DFT results

PBE predicts that tetragonal Li4WO4 (I4/m) has a ρ of 4.822 g cm⁻³, an average distance from each atom to its closest neighbor of 1.924 Å, an a-axis lattice constant of 7.736 Å, a c-axis lattice parameter of 3.172 Å and an average nearest-neighbor distance at the 4-coordinate W site of 1.936 Å.
PBEsol predicts that orthorhombic ordered Ge0.5Si0.5O2 (Cmmm) (pressure: 8 GPa) has a calculated energy band gap of 3.08 eV.
PBEsol gives tetragonal lithium lanthanum tungstate (LiLaW2O8) (I-4) (-1% (001) biaxial strain) a calculated minimum direct energy gap of 4.074 eV.
PBEsol gives orthorhombic ordered W0.5Mo0.5O3 (Imma) (pressure: 6 GPa) a cell volume per atom of 13.4 Å3/atom.
PBE predicts that monoclinic PdCu5 (C2/m) (+1.6% (010) biaxial strain) has a N(E) within ~0.2 eV of E_F of 0.329 states/eV per atom, a strain energy of 4.322 meV atom⁻¹ and a ⟨σ_∥⟩ (tension positive) of 3.494 GPa.
HSE06 predicts that a freestanding sheet of GST124 (GeSb2Te4) (uniaxial strain of +4% parallel to the shortest primitive vector) (remark: doubtful: the step to a band edge, which was taken from another method's bands, may not hold here) has a calculated minimum direct energy gap of 0.513 eV.
MACE-MPA-0 (machine-learned potential) predicts that monoclinic PtCuAl2 (P2/m) has a bulk modulus B of 150 GPa.
LDA gives Cd3HgSe2Te2 (Pmm2) (-1% biaxial strain in the (001) plane) an a-axis lattice constant of 4.380 Å, a lattice parameter b of 4.383 Å, a c-axis lattice parameter of 12.56 Å, a ρ of 6.547 g cm⁻³, an average distance from each atom to its closest neighbor of 2.678 Å and a d_min(Te–first shell) of 2.759 Å.
PBEsol gives rock-salt tin telluride (+2% (110) biaxial strain, out-of-plane dimension fixed) an average distance from each atom to its closest neighbor of 3.169 Å, a d_min(Sn–first shell) of 3.169 Å and a longest Sn bond length in the first coordination shell of 3.201 Å.
PBEsol gives monoclinic TaNbO5 (P2_1/m) a ρ of 6.071 g cm⁻³, an average distance from each atom to its closest neighbor of 1.880 Å, an a-axis lattice constant of 3.909 Å, a lattice parameter b of 3.829 Å, a c-axis lattice parameter of 12.93 Å and a β (conventional cell) of 90.52 deg.
PBEsol gives hexagonal carbon dioxide (CO2) (P6_422) a cell volume per atom of 8.1 Å3/atom. As measured, CO2 (Pa-3) has a volume of 14.82 Å³/atom (150 K, diffraction).
PBE predicts that ScTi4TaGa8 (C2/m) has a N(E) within ~0.4 eV of E_F of 0.680 states/eV per atom.
GFN1-xTB (tight binding) predicts that brookite titanium dioxide (Pbca) (-1.5% (001) biaxial strain) has a strain energy of 3.795 meV atom⁻¹ and a ⟨σ_∥⟩ (tension positive) of -4.257 GPa.
PBE gives InGaN2 (Pmc21) a harmonic mean of the directional hole effective masses of 0.142 m_e.
r2SCAN gives monoclinic YSc7N8 (P2/m) (-1.5% (001) biaxial strain) a calculated energy band gap of 0.20 eV.
PBE+D3(BJ) gives TaW2MoSe8 (Pmm2) (-1% biaxial strain in the (010) plane) an a-axis lattice constant of 3.285 Å, a lattice parameter b of 12.70 Å, a c-axis lattice parameter of 5.695 Å, a ρ of 8.918 g cm⁻³, an average distance from each atom to its closest neighbor of 2.537 Å and a d_min(Mo–first shell) of 2.530 Å.
PBEsol gives monoclinic In3P2As (Cc) (ε_[001] = -0.5%, uniaxial) an a-axis lattice constant of 7.274 Å, a lattice parameter b of 12.63 Å, a c-axis lattice parameter of 7.239 Å, a ρ of 5.089 g cm⁻³, an average distance from each atom to its closest neighbor of 2.556 Å and a d_min(In–first shell) of 2.542 Å.
PBEsol gives cubic RuCu (Pm-3m) (cell parameters taken from RuAl) a bulk modulus B of 183 GPa.
PBE0 gives tetragonal ordered ZnS0.5Se0.5 (P-4m2) a calculated energy band gap of 3.27 eV.
r2SCAN predicts that tetragonal Ca2WTeO8 (I-4) (-3% (100) biaxial strain) has a c-axis lattice parameter of 11.02 Å, a ρ of 5.672 g cm⁻³, an average distance from each atom to its closest neighbor of 1.911 Å, a d_min(O–first shell) of 1.788 Å, a longest O bond length in the first coordination shell of 1.838 Å and an out-of-plane strain ε_⊥ for the (100) orientation of 2.854 %.
PBE gives orthorhombic Nb3VCN3 (Pmm2) a ΔE_f of -0.89 eV/atom.
HSEsol predicts that Sn4S5Se3 (Cm) has a calculated energy band gap of 1.27 eV. As measured, SnS1.25Se0.75 (alloy, P-3m1) has an optical gap of 1.71 eV (300 K, piezoreflectance).
GW (G₀W₀@PBE) gives half-Heusler ScNiSb a calculated energy band gap of 0.67 eV. In experiments on ScNiSb (F-43m), the band gap is 0.38 eV (Arrhenius fit of resistivity).
HSE06 predicts that trigonal Sn2GeSeTe2 (P-3m1) (-1.5% (10-10) biaxial strain) has a calculated energy band gap of 0.00 eV.
Stillinger-Weber (force field) predicts that orthorhombic Cd2ZnSe3 (Imm2) has an isotropic shear modulus μ (Hill approximation) of 30.25 GPa, an aggregate Young's modulus Y (VRH) of 77.17 GPa, a Poisson's ratio (Hill) of 0.276, a polycrystalline longitudinal sound velocity of 4.166 km/s, a speed of sound (shear waves, polycrystal) of 2.319 km/s and an elastic-constant Debye temperature T_D of 259.8 K.
HSE06@PBE gives rhombohedral MgZnSn2O6 (R3) (+2% (11-20) biaxial strain) a calculated minimum direct energy gap of 3.444 eV.
PBEsol gives NaCrSe2 (R-3m) (-0.75% uniaxial strain along [1-100]) (remark: doubtful) an effective mass of electrons of 0.37 m_e.
r2SCAN gives monoclinic HfZr2Ti3N6 (Cm) (-3% (001) biaxial strain) a cell volume per atom of 10.3 Å3/atom.
MACE-MPA-0 (machine-learned potential) gives Pt2SSe (P-6m2) a lowest zone-center optical phonon frequency (negative if imaginary) of -163.7 1/cm.
GFN1-xTB (tight binding) predicts that hexagonal SnSi4C7 (P-6) has a harmonic mean of the directional hole effective masses of 0.604 m_e.
r2SCAN gives fcc rhodium a N(E) within ~0.2 eV of E_F of 1.293 states/eV per atom, an average band velocity magnitude at E_F of 6.188 10⁵ m/s, an isotropic shear modulus μ (Hill approximation) of 157.2 GPa, an aggregate Young's modulus Y (VRH) of 396.0 GPa, a C11 of 434.4 GPa and a C12 of 194.8 GPa. When Rh (Fm-3m) is measured, the shear modulus is 153 GPa, the Young's modulus is 378.54 GPa, the C11 is 412.6 GPa (single crystal, 300 K) and the C12 is 194 GPa (single crystal).
rev-vdW-DF2 gives indium antimonide-I (ε_[111] = +2.4%, uniaxial) a cell volume per atom of 37.1 Å3/atom. Experiment gives unstrained InSb (F-43m) a volume of 33.98 Å³/atom (diffraction).